Crystal; Symmetry; System; Functional; Remark; Volume per atom [Å^3/atom]; observed
B3 MgSe; -; -; DFT-LDA; -; 25.3; -
orthorhombic ordered Ga2S2Te0.5Se0.5; Imm2; -; r²SCAN; -; 25.5; -
monoclinic Ag2Al2SO3; Pc; -; DFT-LDA; -; 13.8; -
B2 VRu; -; -; HISS; -; 13.0; volume 13.50 Å³/atom (diffraction)
hexagonal SrAuSb; P-6m2; +1.6% [11-20] uniaxial strain; MACE-MPA-0 (machine-learned potential); -; 28.9; unstrained SrAuSb (P63/mmc): volume 27.40 Å³/atom (diffraction)
orthorhombic RbSc2Cl7; Cmmm; -; DFT-LDA; -; 24.5; -
rhombohedral CsAg2RhCl6; R-3; -; MACE-MPA-0 (machine-learned potential); -; 32.3; -
tetragonal Mg2YSi2; P4/mmm; biaxially strained by -0.8% in the (001) plane; HSE; -; 19.8; -
HgAlTlSnBr4; Cm; -; GGA-PBEsol; -; 30.3; -
rhombohedral ordered Cd0.2Zn0.8S; R3m; -; Stillinger-Weber (force field); -; 20.7; -
rhombohedral Ta2Fe3Mn; R-3m; -; r2SCAN+rVV10; -; 13.3; -
trigonal Sn2PtSe6; P-31m; -; r2SCAN+rVV10; -; 25.2; -
tetragonal Fe2Al; I4/mmm; -; HSE; doubtful: it relaxed to a cell whose proportions differ from the given one's by over 8%; 13.0; -
trigonal ordered Sn0.5Ge0.5; P3m1; -; GFN1-xTB (tight binding); -; 28.6; -
cubic Ca3Mg; Pm-3m; -; GGA-PBEsol; -; 35.3; -
BaNiF6; R-3m; -1% uniaxial strain along [1-100]; WC; -; 13.4; -
In6PBi4Sb; P3m1; -; WC; -; 34.8; -
cubic ZrCoAs; F-43m; -; HSE; -; 16.0; -
BeO; F-43m; at 4 GPa; r²SCAN; -; 6.7; BeO (P63mc) at ambient pressure: volume 6.90 Å³/atom (diffraction)
orthorhombic TaB; Cmcm; -; r²SCAN; -; 11.2; volume 11.21 Å³/atom (diffraction)
ZrTi3Ge2; I4mm; -; r²SCAN; -; 17.2; -
Ba2CoSi; R3m; -; GGA-PBEsol; -; 31.7; -
chalcopyrite CuAlTe2; -; P = 0.5 GPa; PET-OMAD-S (machine-learned potential); -; 26.7; -
tetragonal La2Hf2O5Se2; I4/mmm; -; GGA-PBEsol; -; 18.1; -